tetragonal ordered HgS₀.₇₅Te₀.₂₅ (I4̄2m), -1.2% biaxial strain in the (001) plane / Stillinger-Weber (force field) / volume: 26.8 Å^3/atom
WMoGeSi3 (Amm2), +3% uniaxial strain along [100] / GGA-PBE / volume: 14.4 Å^3/atom
monoclinic TaMo₃S₅Se₃ (Pm) / GFN1-xTB (tight binding) / D(E) averaged from about 0.4 eV below to about 0.4 eV above E_F: 0.286 states/eV per atom
monoclinic BaBiO₃ (C2/m), +1.5% biaxial strain in the (001) plane / GGA-PBEsol / volume: 16.6 Å^3/atom [experiment: unstrained BaBiO3 (C2/m): volume 16.51 Å³/atom (diffraction)]
orthorhombic TiSnO₄ (Cmmm) / SevenNet-0+D3(BJ) (machine-learned potential) (remark: without LO-TO splitting) / ω_max(Γ): 748 cm⁻¹
Ba2YNbO6 (Fm-3m), +1.5% uniaxial strain along [111] / GGA-PBE (remark: doubtful) / m_h* (harmonic average over directions): 1.476 mₑ
cubic SrZrO₃ / PET-OMAD-S+D3(BJ) (machine-learned potential) / volume: 13.8 Å^3/atom [experiment: SrZrO3 (Pnma): volume 13.79 Å³/atom (diffraction)]
hexagonal AlB₂N₃ (P6₃/mmc) / PBE+D3(BJ) / a: 2.763 Å / c-axis lattice parameter: 20.41 Å / theoretical density: 2.232 g/cm3 / nearest-neighbor distance averaged over all atoms: 1.595 Å / minimum first-shell coordination distance d_min of Al: 1.595 Å / longest Al–neighbour distance in the first coordination sphere: 1.595 Å
NbReS₄, free-standing 2D crystal, +2.4% biaxial strain in its plane / GGA-PBEsol / lowest ω_opt(Γ) (< 0 if imaginary): 137.8 cm⁻¹
orthorhombic InGa₂P₃ (Imm2), +2% biaxial strain in the (001) plane / GGA-PBEsol / volume: 22.2 Å^3/atom
tetragonal BaGa₂ZrO₆ (P4/mmm) / rSCAN / volume: 11.3 Å^3/atom
rhombohedral Ga₂InAl₂N₅ (R3m), +2% biaxial strain in the (0001) plane, other dimensions held / DFT-LDA / strain energy E_s: 13.76 meV per atom / ⟨σ_∥⟩ (tension positive): 11.53 GPa
MgAl2S2Se2 (I41md), +1.2% biaxial strain in the (001) plane / GGA-PBEsol / volume: 20.5 Å^3/atom
monoclinic AgCu₂In (Pm) / r²SCAN / ΔH_f: 0.03 eV/atom
wurtzite AlP (P6₃mc), at 1 GPa / HSE06@PBE / computed E_g: 2.67 eV [experiment: AlP (F-43m) at ambient pressure: band gap 2.42 eV (298 K)]
cubic Tl₂HgBiF₆ (Fm3̄m) / optB88-vdW / total density of states (TDOS) at E_F: 0.275 states/eV per atom
CsCl-type VFe, -0.5% biaxial strain in the (001) plane / GGA-PBEsol / volume: 11.4 Å^3/atom [experiment: unstrained VFe (Pm-3m): volume 12.32 Å³/atom (diffraction)]
trigonal YGe₂SbTe₅ (P3m1), +0.8% uniaxial strain along [0001] / DFT-LDA / volume: 28.3 Å^3/atom
monoclinic In₃GaAl₃P₇ (Cm), on the lattice of In3GaAl3As7 / GGA-PBEsol / nearest-neighbor distance averaged over all atoms: 2.497 Å / ⟨d_NN⟩ (P site, 4-fold coordination): 2.536 Å
rock-salt ThN / rVV10 / bulk elastic modulus: 173 GPa [experiment: bulk modulus 175 GPa (high-pressure X-ray diffraction)]
monoclinic K₄CuAlF₈ (C2/m), -3% biaxial strain in the (001) plane / PET-OMat-S (machine-learned potential) / volume: 15.9 Å^3/atom
tetragonal Ba₂ScNbO₆ (P4/mmm) / GGA-PBEsol / bulk elastic modulus: 156 GPa
Ga3AlN4 (Pm) / GFN1-xTB (tight binding) / volume: 12.8 Å^3/atom
tetragonal V₂MnCo (P4/mmm) / GGA-PBEsol / ΔH_f: -0.19 eV/atom